DFT results

At the optB88-vdW level, C6H10Br2N2Pt (space group P21/c) (external pressure of 4 GPa) shows an average volume per atom of 9.7 A^3/atom. Measurements on C6H10Br2N2Pt (P21/c) at ambient pressure find a volume of 12.18 Å³/atom (190 K, diffraction).
At the vdW-DF2 level, 1T-TiTe2 (-1% strain applied along the [11-20] axis) shows an average volume per atom of 31.2 A^3/atom. When unstrained TiTe2 (P-3m1) is measured, the volume is 26.76 Å³/atom (diffraction).
According to r2SCAN, ordered Cd0.125Zn0.875O (space group P3m1) has an average volume per atom of 12.4 A^3/atom.
According to PBEsol, Ag3 F7 Zn2 (space group I4/mmm) (external pressure of 16 GPa) has an average volume per atom of 11.5 A^3/atom.
According to PBEsol, Br1 F2 I3 Rb2 (space group Cmcm) (Amm2-ordered, unlike-pair fraction 50%) has an average volume per atom of 33.3 A^3/atom.
At the HSE06+D3 level, Cl4 Ga1 Hg1 (space group P-1) (+1.2% strain applied along the [100] axis) shows an average volume per atom of 29.6 A^3/atom.
At the CHGNet 0.3.0 (machine-learned potential) level, Ba2MnP2O8 (space group C2/m) (-0.8% biaxial strain in the (001) plane) shows an average volume per atom of 17.0 A^3/atom. Experimentally, unstrained Ba2MnP2O8 (P21/c) has a volume of 14.89 Å³/atom (diffraction).
According to GFN1-xTB (tight binding), Rh8 Ru1 (space group I4/mmm) has an average volume per atom of 14.2 A^3/atom.
According to r2SCAN, Au3 Cu1 Ir4 Ni2 Pt6 (space group P1) (external pressure of 1.5 GPa) has an average volume per atom of 14.6 A^3/atom.
According to PBEsol, Al5 As2 Ga1 N1 P3 (space group Pm) has an average volume per atom of 19.2 A^3/atom.
At the rVV10 level, Hf4 Nb1 S8 Te2 (space group P3m1) shows an average volume per atom of 23.7 A^3/atom.
According to r2SCAN, Bi1 Ca1 Sb1 Zn1 (space group I4/mmm) (biaxially strained by +1% in the (100) plane) has an average volume per atom of 27.3 A^3/atom.